{"formula": "potassium sodium aluminum hydride (K₄Na₂Al₂H₁₁)", "sg": "P4mm, no. 99", "xc": "GW (G₀W₀@r2SCAN)", "calculated band gap Eg [eV]": 2.14}
{"formula": "bismuth gallium aluminum oxide (Bi₂GaAlO₆)", "sg": "Cm, no. 8", "xc": "HSE06", "calculated band gap Eg [eV]": 3.23}
{"formula": "calcium zinc silicide (CaZnSi)", "sg": "Pnma, no. 62", "xc": "LAK", "calculated band gap Eg [eV]": 0.00}
{"formula": "Li4Lu3YO8", "sg": "P-4m2", "xc": "r²SCAN", "calculated band gap Eg [eV]": 4.66}
{"formula": "CaZn2N2", "sg": "P-3m1", "xc": "HSE06", "calculated band gap Eg [eV]": 1.87, "observed": "band gap 1.8 eV (trigonal P-3m1, powder, 300 K, diffuse reflectance)"}
{"formula": "Si(TeO3)2", "sg": "P21/c", "xc": "PBE", "calculated band gap Eg [eV]": 3.73}
{"formula": "hexagonal yttrium manganite", "sg": "P6₃cm, no. 185", "xc": "r²SCAN", "calculated band gap Eg [eV]": 0.99, "observed": "optical gap 1.28 eV (hexagonal, single crystal, 298 K, absorption edge)"}
{"formula": "Y₄Ge₂BrCl₃", "sg": "R3m, no. 160", "xc": "HSEsol", "calculated band gap Eg [eV]": 0.41}
{"formula": "Mo₃S₇I₄", "sg": "R3, no. 146", "xc": "HSE06", "calculated band gap Eg [eV]": 2.18}
{"formula": "K2AgAs", "sg": "Cmcm", "xc": "HSEsol", "calculated band gap Eg [eV]": 1.73}
{"formula": "wurtz-stannite Cu₂MgSiS₄", "xc": "r2SCANh", "calculated band gap Eg [eV]": 2.97, "observed": "band gap 3.2 eV (powder, UV/Vis/NIR diffuse reflectance)"}
{"formula": "rhombohedral lanthanum oxyfluoride", "xc": "HSE06", "calculated band gap Eg [eV]": 5.85}